First-principles data

r2SCAN meta-GGA run on SnIF (Pnma, No. 62) finished: mean atomic volume = 28.9 Å3/atom
r²SCAN+rVV10 run on Ba2YInTe5 (Cmc21) finished: mean atomic volume = 36.4 Å3/atom; vs measured: volume = 35.49 Å³/atom (153 K, diffraction)
DFT (PBE) run on Pt2TiAl (Fm-3m) finished: mean atomic volume = 15.5 Å3/atom
optB86b-vdW run on LiCsO (Cmce, No. 64) finished: mean atomic volume = 19.6 Å3/atom
r²SCAN+rVV10 run on MgK4Cl6 (R-3c, No. 167) finished: mean atomic volume = 27.1 Å3/atom
r2SCAN meta-GGA run on covellite CuS (P63/mmc, No. 194) finished: mean atomic volume = 16.8 Å3/atom; vs measured: volume = 17.04 Å³/atom (diffraction)
r2SCAN meta-GGA run on AgCu4Yb (F-43m, No. 216) finished: mean atomic volume = 14.7 Å3/atom
r2SCAN meta-GGA run on ScNdTe3 (R3c, No. 161) finished: mean atomic volume = 34.6 Å3/atom